LDA predicts that NbTa5C6 [Pmmm] (remark: doubtful) has a near-Fermi-level density of states (DOS, window half-width ≈ 0.4 eV) of 0.315 states/eV per atom.

r2SCAN gives LiBiO3 [R-3] an a of 5.457 Å and a unit cell dimension c of 14.46 Å.

PBE gives a Ga-for-Al substitution (Ga_Al) (next to 6 Al and 6 Ta) in AlHfTa2C2 [P-6m2] (1 of 6 replaced) an a of 3.194 Å, a unit cell dimension c of 19.08 Å, an average bond length at the dopant site (12 nearest neighbors) of 3.028 Å and a volume change per atom of -0.068 %.

PBE predicts that the (001) surface of wulfenite (MoPbO4) [I4_1/a] (thickness t = 9.2 Å) has a mean nearest-neighbour distance of 1.917 Å, a film thickness measured between the outermost atomic centers of 7.944 Å and a minimum nearest-neighbour distance of 1.751 Å.

SevenNet-0 (machine-learned potential) gives a neutral Al monovacancy (V_Al) in ordered Ga0.5Al0.5P [P3m1] (vs. pure elements, 36 atoms/cell) an E_form of 3.4 eV.

r2SCAN predicts that PdPtGeSi [Pmc2_1] has a near-Fermi-level density of states (DOS, window half-width ≈ 0.2 eV) of 0.229 states/eV per atom.

PBEsol+SOC gives PtIrGe2(100) [Pmn2_1] (thickness t = 7.4 Å) a WF of 4.7 eV.

MACE-MPA-0+D3(BJ) (machine-learned potential) predicts that neutral antisite Te on the Se sublattice (Te_Se) (site 2 of 2) in Cd3SSeTe [P3m1] (vs. pure elements, 36 atoms/cell) has an E_form of 0.5 eV.

optB86b-vdW predicts that an In-for-Pd substitution (In_Pd) in PdIrGe [P4/nmm] (1 of 8 replaced) has a near-Fermi-level density of states (DOS, window half-width ≈ 0.4 eV) of 0.515 states/eV per atom.

r²SCAN+D3(BJ) gives LaScBr4Cl2 [Pm] a V/N of 29 Å3/atom.

LDA gives a neutral Zn monovacancy (V_Zn) in ordered Mg0.75Zn0.25O [Cmmm] (simulation box of 32 atoms) a total magnetic moment per cell of 1.99 μB and a highest spin moment of any atom of 0.184 μB.

r2SCAN gives WC-type MoC(11-20) (thickness t = 5.8 Å) a WF of 4.3 eV. In the lab, MoC (phase not stated) shows a work function of 3.8 eV.

optB86b-vdW gives a Cl-for-Se substitution (Cl_Se) (next to 3 Ta) in MoTaSe4 [P-6m2] (1 of 16 replaced) a near-Fermi-level density of states (DOS, window half-width ≈ 0.4 eV) of 0.251 states/eV per atom.

PBEsol predicts that a neutral Si vacancy in C54 TiSi2 [Fddd] (36-atom cell) has an average outward displacement of the defect's nearest neighbors of -0.025 Å and a largest displacement of a host atom of 0.108 Å.

PBE predicts that NiPtTe2 [R3m] (remark: doubtful: it includes the strain energy of another functional's geometry) has an E_f of -0.2 eV per atom.

SevenNet-0 (machine-learned potential) gives a neutral Na monovacancy (V_Na) in O3-ScNaO2 (vs. pure elements, 28 atoms/cell) an E_form of 3.1 eV.

rev-vdW-DF2 predicts that a free-standing 2D crystal of α-PbO (1-layer-thick film) has an EA of 2.3 eV.

PBE+D4 predicts that a neutral As vacancy (site 1 of 5) in Al8P3As5 [Cm] (32-atom cell) (remark: doubtful) has a total magnetic moment per cell of 0.109 μB and a highest spin moment of any atom of 0.067 μB.

PBEsol predicts that the (10-10) surface of wurtzite CdSe [P63mc] (11.4 Å film) (remark: doubtful: it includes the strain energy of another functional's geometry) has a γ_surf of 0.3 J m⁻².

r2SCAN gives the neutral Ag self-interstitial (Ag_i) in Ag3Li [P6_3/mmc] (in-plane strain: +3% biaxial, plane: (0001), cell size: 24 atoms, μ_Ag at the Ag-rich limit) (remark: doubtful: it includes the strain energy of another functional's geometry) an E_form of 1.6 eV.

PBEsol+D3(BJ) gives a free-standing 2D crystal of Sn3S5Se [Cm] (1-layer-thick film) a hole effective mass (harmonic mean over directions) of 0.435 m_0.

HSE06 predicts that the (001) surface of NiWO4 [P2/c] (4.9 Å film) has a highest spin moment of any atom of 1.724 μB.

r2SCAN gives a sheet of Sn3S2Se4 [C2/m] (2 layers) an ionization potential of 6.4 eV.

PET-OMat-S (machine-learned potential) predicts that Ti2PtAu [P4/mmm] has a V/N of 16 Å3/atom.

r2SCAN gives a Sb-for-Ge substitution (Sb_Ge) in WGeSi [I4mm] (1 of 9 replaced) a ΔE_sub of 1.7 eV.

LDA gives B1 HfN(001) (thickness t = 11.4 Å) a WF of 2.4 eV. Experimentally, HfN (Fm-3m) has a work function of 3.7 eV.

PBE predicts that YLaO3 [Cm] (at a (10-10) biaxial strain of +4.5%) has an a of 6.321 Å, a lattice parameter b of 3.984 Å and a unit cell dimension c of 6.324 Å.

r²SCAN+D3(BJ) predicts that Cd2Mg2Se3Te(11-20) [P3m1] (thickness t = 8.8 Å) (remark: doubtful: it includes the strain energy of another functional's geometry) has a γ_surf of 0.4 J m⁻².

MACE-MPA-0 (machine-learned potential) gives SnZrSrBaO6 [I4/mmm] an E_f of -2.8 eV per atom.

PBE gives rock-salt ZrN [Fm-3m] an E_f of -1.7 eV per atom. As measured, it has a formation enthalpy of -365.3 kJ/mol (298 K, NIST-JANAF thermochemical tables).

PBEsol predicts that the (100) surface of HfZrN2 [Pmmn] (7.9 Å film) has a γ_surf of 2.8 J m⁻².

PET-OMAD-S (machine-learned potential) gives the (110) surface of WMoGe2Si2 [P4mm] (7.0 Å film) a γ_surf of 1.9 J m⁻².